1. SnGeO4 in Cmmm, biaxially strained by -1.5% in the (010) plane: PBE frequency of the lowest Γ-point optical mode (negative values denote imaginary frequencies) 95.43 cm^-1
2. ZrPdNi2Si4 in Pm: PBEsol heat of formation -0.55 eV atom⁻¹
3. YTiO3 in P63/mmc: PBE atomic volume 12.9 A^3/atom [expt.: YTiO3 (Pnma): volume = 11.55 Å³/atom (293 K, diffraction)]
4. Hf2Nb2CrN5 in I4/mmm, biaxially strained by -2.4% in the (001) plane: PBEsol out-of-plane strain normal to (001) 1.539 %
5. Rb2Ni3ZrF12 in R-3m: PBE+U heat of formation -3.00 eV atom⁻¹
6. BaCaHf2O6 in Pmm2: PBE Voigt–Reuss–Hill shear modulus 75.16 GPa, Hill Young's modulus E_H 192.1 GPa, Poisson's ratio (Voigt–Reuss–Hill average) 0.278, polycrystalline P-wave velocity 5.800 km/s, polycrystalline transverse sound velocity 3.216 km/s
7. Heusler FeCo2In, under uniaxial strain of +2% in the [111] direction: TPSS net magnetic moment μ 1.27 μB/atom
8. HgAlGaSe4 in I-4: HSEsol theoretical band gap 2.19 eV
9. WRu2Al in P4/mmm: PBE D(E) averaged from about 0.2 eV below to about 0.2 eV above E_F 0.579 states/eV per atom, Fermi-surface average of v_F 4.809 10⁵ m/s
10. Mg6O5S in P2/m, -2.25% uniaxial strain along [010]: PBEsol total energy per atom referenced to zero strain 4.400 meV/atom, uniaxial normal stress (compression negative) -5.728 GPa
11. ZrHfN2 in P-6m2: PET-OMat-S (machine-learned potential) heat of formation -1.77 eV atom⁻¹
12. ZnCdGaAl3O8 in R3m, biaxially strained by +0.75% in the (0001) plane: PBEsol atomic volume 10.3 A^3/atom
13. Ge3N4 in I-43d: PBEsol frequency of the lowest Γ-point optical mode (negative values denote imaginary frequencies) 138.8 cm^-1
14. InGa3Tl2P6 in P-4m2: PBE (remark: doubtful: it includes the strain energy of another functional's geometry) heat of formation -0.16 eV atom⁻¹
15. platinum monogermanide (PtGe) in P63/mmc: r²SCAN D(E) averaged from about 0.2 eV below to about 0.2 eV above E_F 0.406 states/eV per atom, Fermi-surface average of v_F 8.750 10⁵ m/s
16. W6ZnSiSe6 in P-6: revPBE D(E) averaged from about 0.4 eV below to about 0.4 eV above E_F 0.321 states/eV per atom
17. aluminum arsenide (AlAs): PET-MAD-S 1.6+D3(BJ) (machine-learned potential) (remark: without LO-TO splitting) ω_max(Γ) 359 cm^-1 [expt.: highest zone-centre phonon = 363 cm⁻¹ (zinc blende, Raman)]
18. Sr2TiZrO6 in I4/m: vdW-DF2 (remark: doubtful) effective mass of electrons 0.78 m0
19. Sc3Al2N5 in C2/m, biaxially strained by -3% in the (100) plane: r²SCAN atomic volume 9.8 A^3/atom
20. ScInN2 in R-3m, +1.6% biaxial strain in the (0001) plane: PET-OMat-S+D3(BJ) (machine-learned potential) total energy per atom referenced to zero strain 7.554 meV/atom, mean in-plane stress (negative in compression) 6.256 GPa
21. MgZnSe2 in P3m1: LDA effective mass of electrons 0.11 m0
22. Cs4HfSnCl12 in R-3m, biaxially strained by +1.5% in the (10-10) plane: PBEsol out-of-plane strain normal to (10-10) -0.968 %
23. NiPtCu in P3m1: PET-OMat-S (machine-learned potential) heat of formation -0.03 eV atom⁻¹
24. PtSn4 in Ccce: PBE D(E) averaged from about 0.2 eV below to about 0.2 eV above E_F 0.354 states/eV per atom